First-principles data

At the GW (G0W0 from HSE06) level, urea (CH4N2O) (space group P-421m) shows a calculated bandgap energy of 8.4 eV. In the lab, it shows an optical gap of 6.18 eV (optical data). At the hybrid DFT (HSE06) level, LuCrO4 (space group I41/amd) (spins alternating (001) planes) (remark: doubtful) shows a calculated bandgap energy of 1.7 eV. According to DFT-PBEsol, rhombohedral IrCu5 (space group R32) (-1.5% biaxial strain in the (10-10) plane) has a calculated bandgap energy of 0.0 eV. At the DFT (LDA) level, rhombohedral SnS2 (space group R-3m) shows a calculated bandgap energy of 1.1 eV. In the lab, SnS2 (CdI2 type, berndtite, P-3m1) shows a band gap of 2.2 eV. At the hybrid DFT (HSE06) level, hexagonal CaHgPH (space group P63mc) shows a calculated bandgap energy of 1.4 eV. According to DFT (r2SCAN), tetragonal Ta4Ti3W (space group P4/mmm) has a calculated bandgap energy of 0.0 eV. According to r²SCAN0, orthorhombic ZnSnAs2 (space group Fdd2) has a calculated bandgap energy of 1.6 eV. When ZnSnAs2 (I-42d) is measured, the band gap is 0.65 eV. At the hybrid DFT (HSE06) level, TiCr2Co9 (space group P4/mmm) shows a calculated bandgap energy of 0.0 eV. At the PBEsol+U level, BaTiSe3 (space group P3m1) shows a calculated bandgap energy of 0.7 eV. Measurements on BaTiSe3 (P31c) find a band gap of 0.2 eV (lowest absorption edge in polarised infrared transmission). At the DFT (LDA) level, orthorhombic MoRuCo (space group Amm2) (-0.5% biaxial strain in the (001) plane) shows a calculated bandgap energy of 0.0 eV. At the DFT-PBEsol level, hexagonal MgLu2B6 (space group P6/mmm) (P6/mmm order with 67% unlike pairs) shows a calculated bandgap energy of 0.0 eV. According to hybrid DFT (HSE06), tetragonal ordered W1.5Mo1.5Pt (space group P-4m2) has a calculated bandgap energy of 0.0 eV. At the hybrid DFT (HSE06) level, cubic Sr2LuFeO6 (space group Fm-3m) (remark: not the ground state) shows a calculated bandgap energy of 1.8 eV. At the DFT-PBEsol level, MoN (space group P63/mmc) (+2.4% uniaxial strain along [1-100]) shows a calculated bandgap energy of 0.0 eV. When unstrained MoN (P63mc) is measured, the band gap is 0 eV (a metal, no gap). According to DFT-PBEsol, triclinic CaC2 (space group P-1) has a calculated bandgap energy of 1.2 eV. According to hybrid DFT (HSE06), rhombohedral CuInSn2O6 (space group R3) (-4.5% uniaxial strain along [0001]) (remark: doubtful) has a calculated bandgap energy of 0.4 eV. According to hybrid DFT (HSE06), orthorhombic Au2ScInS4 (space group P2221) has a calculated bandgap energy of 2.0 eV. According to r²SCAN+D3(BJ), monoclinic C4H6N6O3 (space group C2/c) (at 4 GPa) has a calculated bandgap energy of 2.4 eV. At the LAK level, trigonal La3BiSe2 (space group P-3m1) (+1.5% biaxial strain in the (0001) plane) shows a calculated bandgap energy of 0.0 eV. According to hybrid DFT (HSE06), tetragonal CoCuAl (space group I4mm) has a calculated bandgap energy of 0.0 eV. At the DFT (LDA) level, trigonal Ce2HfO6 (space group P-3m1) (-1% uniaxial strain along [0001]) shows a calculated bandgap energy of 1.7 eV. At the r²SCAN+SOC level, orthorhombic Zr2TiPt4Si4 (space group Immm) (+1.2% uniaxial strain along [010]) shows a calculated bandgap energy of 0.0 eV. According to hybrid DFT (HSE06), orthorhombic TaNbSbO7F (space group Amm2) has a calculated bandgap energy of 3.1 eV. At the DFT-PBEsol level, hexagonal Nb2Co3Ge (space group P63/mmc) shows a calculated bandgap energy of 0.0 eV. At the hybrid DFT (HSE06) level, monoclinic ordered Cd0.6Zn0.4Te (space group Cm) (-0.8% biaxial strain in the (100) plane) (remark: doubtful: the k-mesh, or the interpolation on it, may be too coarse) shows a calculated bandgap energy of 1.7 eV. In the lab, Cd0.6Zn0.4Te (alloy, F-43m) shows a band gap of 1.84 eV (film, 4.5 K, exciton photoluminescence plus binding energy). According to r²SCAN+rVV10, triclinic AlSe2 (space group P1) has a calculated bandgap energy of 1.4 eV. At the DSH level, monoclinic BaZrHf2O7 (space group C2) (on the lattice of BaZrTi2O7) shows a calculated bandgap energy of 6.8 eV. At the HSEsol level, hexagonal SrCuSn (space group P63/mmc) shows a calculated bandgap energy of 0.0 eV. At the hybrid DFT (HSE06) level, tetragonal Ti5Au (space group P4/mmm) shows a calculated bandgap energy of 0.0 eV. According to hybrid DFT (HSE06), B2 TiAu (space group Pm-3m) has a calculated bandgap energy of 0.0 eV. According to DFT (r2SCAN), Ba4Zr3S10 (space group I4/mmm) (+1.5% uniaxial strain along [110]) has a calculated bandgap energy of 0.7 eV. At the DFT-PBEsol level, infinite-layer SrNiO2 shows a calculated bandgap energy of 0.0 eV.